Ni3Ti-type HfPd3 by revPBE+D3 → volume per atom 15.4 Å^3/atom; vs observed: volume 15.57 Å³/atom (diffraction)
olivine LiNiPO4 by RPBE → volume per atom 10.5 Å^3/atom; vs observed: volume 9.81 Å³/atom (diffraction)